DFT results

* AsS₂ [P2₁, monoclinic], Sn-for-As substitution: the study of a defect (r2SCAN+rVV10, against HSE06's band edges) defect's formation energy in mid-gap, under the growth that favours it 0.85 eV
* Sr24W7PO48 [P-1]: r2SCANh density 6.22 g/cm³
* Li₂CdGeS₄(010) surface [Pmn2₁, orthorhombic]: HSE06, as a correction to r2SCAN+rVV10 ionisation energy by HSE06 6.68 eV, electron affinity by HSE06 3.18 eV
* NiGe₂ [I4/mcm, tetragonal]: r2SCAN meta-GGA volume 14.3 Å³/atom
* Ag₂ZnIn₂S₅ [I-42d, tetragonal]: DD-r2SCANH with spin-orbit coupling excess of the least direct gap over the band gap by DD-r2SCANH 0.00 eV
* Ta₃Zn₂N [P4₁32, cubic]: r2SCAN meta-GGA volume 14.0 Å³/atom
* orthorhombic YF3 [Pnma]: r2SCAN meta-GGA volume 12.0 Å³/atom [measured: volume 11.96 Å³/atom (diffraction)]
* CuGeO3 [P21/c], (10-2) surface: r2SCAN+U+rVV10 surface energy 0.92 J/m2
* PtB [R-3m, rhombohedral], interstitial F atom: r2SCAN meta-GGA volume that one added F atom takes up 20.2 Å³, change of the cell's net moment with one F atom added 0.00 μB
* Ba(110) surface [Im-3m, cubic]: r2SCAN meta-GGA surface energy 0.34 J/m2
* CaMg12Cd3Te16 [I-43m], (110) surface: r2SCAN meta-GGA surface energy 0.35 J/m2
* B2 ScZn [Pm-3m]: GGA-PBEsol bulk modulus 84 GPa
* Ta3Al2C [P4132]: r2SCAN meta-GGA volume 14.6 Å³/atom
* Cs₂Mg₃SnP₄ [Cm, monoclinic]: HSE06 hybrid DFT volume 28.0 Å³/atom
* Bi₁₅Zr₁₆SbO₅₆ [R-3m, rhombohedral]: r2SCAN meta-GGA computed band gap 2.63 eV
* LaVSb₃ [Pbcm, orthorhombic]: r2SCAN+rVV10 magnetic moment 0.00 μB/atom